Simulation summary

GeN4Si2 (#6) (-2.4% (100) biaxial strain) was studied in DFT-PBEsol (remark: doubtful), where its harmonic mean of the directional hole effective masses equals 1.484 m₀. Ag2GeO3 (#59) was studied in PBE+D3(BJ) (remark: doubtful: it includes the strain energy of another functional's geometry), where its enthalpy of formation equals -0.76 eV per atom. When MoSi2 (I4/mmm) is measured, the density is 6.3 g/cm³ (C11b) and a = 3.2, c = 7.88 Å (tetragonal). Within DFT-PBE, alpha-MoSi2 (#139) is found to have a density ρ of 6.198 g/cm³, a nearest-neighbor distance averaged over all atoms of 2.605 Å, a cell parameter a of 3.217 Å, a length of lattice vector c of 7.874 Å and a minimum pair distance r_min around Mo sites of 2.620 Å. Within rev-vdW-DF2, a 2D sheet of GeSb2Se4 (remark: doubtful: the gap is so narrow that the bands may be crossed or inverted) is found to have a computed bandgap energy of 0.06 eV. BW2 (#60) (same cell size and shape as W2C) was studied in DFT-r2SCAN, where its density of states N(E) averaged over approximately EF ± 0.4 eV equals 0.378 states/eV per atom. Ta3NbC4 (C2/m) (-0.8% uniaxial strain along [010]) was studied in PET-OMat-S (machine-learned potential), where its energy relative to the unstrained structure equals 0.833 meV/atom and its tension-positive uniaxial stress equals -3.115 GPa. When TeZn (F-43m) is measured, the highest zone-centre phonon is 176.8 cm⁻¹ (inelastic neutron scattering at room temperature). Within DFT-PBEsol, hexagonal TeZn (#186) (remark: without LO-TO splitting) is found to have an ω_max(Γ) of 184 1/cm. Within DFT-PBE, CoPd (#187) is found to have a ħω_p,c of 5.962 eV, a mean ρ0 × λ over crystal directions of 7.153 10⁻¹⁶ Ω m², a ρλ figure of merit for basal-plane transport of 6.797 10⁻¹⁶ Ω m² and a ρλ figure of merit for c-axis transport of 7.989 10⁻¹⁶ Ω m².